Calculated properties

ordered Sn0.5Si0.375Ge0.125O2 in Pmm2 | PBE | average distance d_avg from Si to the 6 nearest atoms 1.863 Å
ordered Sc0.5Ga0.5N(11-20) slab in P3m1, film thickness 6.7 Å | PET-OMat-S (machine-learned potential) | surface energy σ 1.3 J/m^2
CaHgBi in F-43m, Cd substituting for Hg, 1 in 8 | PBEsol | unit-cell edge length a 7.150 Å | average distance from the dopant site to its 8 nearest neighbors 3.108 Å | relative change in mean atomic volume 0.143 %
MgGeSi2N4 in I-4 | PET-OMat-S (machine-learned potential) | atomic volume 12 Å3/atom
2H-WS2 in P63/mmc, sheet, 4 layers | HSE06@PBE | electron affinity (EA) 3.7 eV; vs lab value: WS2 (R3m): electron affinity = 3.62 eV (film, 1 layer, inverse photoemission with UPS)
Al5PAs4 in R3m, (11-20) surface, 6.0 Å film | PBEsol | calculated bandgap energy 0.3 eV
YLuAsBi in R3m | PBEsol | mean density of states in a window of roughly ±0.4 eV centred on E_F 0.216 states/eV per atom
ordered Cd0.75Zn0.25Te0.5Se0.5 in Cmm2 | LDA | atomic volume 29 Å3/atom
LaAg2Mg, film, in (110) orientation,, roughly 10 angstroms thick, using the ordered phase's crystallographic axes, outermost lanthanum atoms replaced by calcium | r2SCAN | vacuum work function 2.8 eV
Sr4Zr3TiO12 in Im-3m | PBE | ΔE_f -3.2 eV per atom
ordered Sn0.125Ge0.75Si0.125 in P3m1, neutral Sn vacancy defect (VSn), pure-element reservoirs, 32-atom supercell | PBE (remark: doubtful: it includes the strain energy of another functional's geometry) | defect formation enthalpy ΔH_f 1.1 eV
wurtzite CdS, neutral native Cd interstitial (Cd_i), periodic cell with 36 atoms | PBEsol (remark: doubtful) | total magnetic moment per cell 0.248 μ_B | maximum site-projected spin moment 0.056 μ_B
CuRhCs4C4(11-20) slab in P-3m1, film thickness 5.6 Å | PBEsol | ionization potential (IP) 1.4 eV
AgTe3 in Im-3m | r2SCAN | unit-cell edge length a 6.111 Å | mass density 7.140 g cm⁻³ | average distance from each atom to its closest neighbor 3.056 Å | average distance d_avg from Te to the 6 nearest atoms 3.056 Å
quartz-type GeO2(0001) slab, film thickness 5.7 Å | HSE06@PBE | ionization potential (IP) 9.5 eV
MoSSe in P-6m2, Sb-for-Mo substitution (SbMo) (next to 6 S), 1 in every 8 substituted | r2SCAN+D3(BJ) (remark: doubtful) | total magnetic moment per cell 0.188 μ_B | maximum site-projected spin moment 0.041 μ_B
SnO in Pnma, sheet, 1 layer | HSE06 | calculated direct band gap 3.701 eV; vs lab value: bulk SnO (P4/nmm): smallest direct gap = 2.27 eV
ordered CdS0.5Se0.5(11-20) slab in P3m1, film thickness 8.4 Å | HSE06 | calculated bandgap energy 2.7 eV
SnO2, (100) film, about 7 Å thick, with S for the outermost O | PBE0@PBE | electron affinity (EA) 5.3 eV
Pt3SrBa2Sb3(10-10) slab in R32, film thickness 9.1 Å | optB88-vdW (remark: doubtful: it includes the strain energy of another functional's geometry) | surface energy σ 0.8 J/m^2
Sn2CuCo(10-10) slab in P-3m1, film thickness 10.3 Å | PBEsol | surface energy σ 1.3 J/m^2
PdNiSi2 in P21/m, (010) surface, 6.8 Å film | PBE | average distance from each atom to its closest neighbor 2.291 Å | slab thickness between the outermost nuclei 4.981 Å | minimum distance between any two atoms 2.215 Å
MoZrS4 in Pmmn | PBE+D3(BJ) | atomic volume 19 Å3/atom
Bi2MnTe4 in R-3m, atomically thin sheet, 1 ML | optB88-vdW | electron affinity (EA) 4.2 eV
InGa3Se2S2 in P3m1, neutral Se vacancy (site 2 of 2), 32-atom cell | PBE+D3(BJ) | average outward movement of the atoms coordinating the defect site -0.208 Å | displacement d_max of the most displaced host atom 0.216 Å
NiCoSi4 in P4/mmm, Au-for-Ni substitution (AuNi), 1 in every 4 substituted | r2SCAN | unit-cell edge length a 3.810 Å | cell length c 5.428 Å | average distance from the dopant site to its 8 nearest neighbors 2.484 Å | relative change in mean atomic volume 3.955 %
Rb2MnS2 in Ibam, neutral H interstitial, 30-atom cell, from the pure elements | PET-OMat-S (machine-learned potential) (remark: not the ground state) | defect formation enthalpy ΔH_f 0.9 eV
ordered PdSi0.5Ge0.5(010) slab in Pmc2_1, film thickness 18.5 Å | r2SCAN | surface energy σ 1.6 J/m^2
Pb2RbAsBr2 in P-6m2 | MACE-MPA-0 (machine-learned potential) | lowest q = 0 optical phonon frequency ν_opt (minus sign if imaginary) 32.34 1/cm
NbSb2O3 in P4/mmm | WC | calculated bandgap energy 0.0 eV
AlGaNP in Pmn21 | MACE-MPA-0 (machine-learned potential) | modulus of rigidity (Hill average) 43.11 GPa | polycrystalline Young's modulus (Hill) 111.0 GPa | ω_max(Γ) of the simulation cell 521.5 1/cm | Ga2NP–Al2NP mixing energy (Pmn21 endmembers as reference) 44.48 meV/atom | Poisson's ratio ν_H in the Hill approximation 0.287 | Vickers hardness H_V from an empirical formula 6.510 GPa
Hf2S3Se in Cm, sheet, 1 layer | PBEsol+D3(BJ) | energy of cleavage 0.6 J/m^2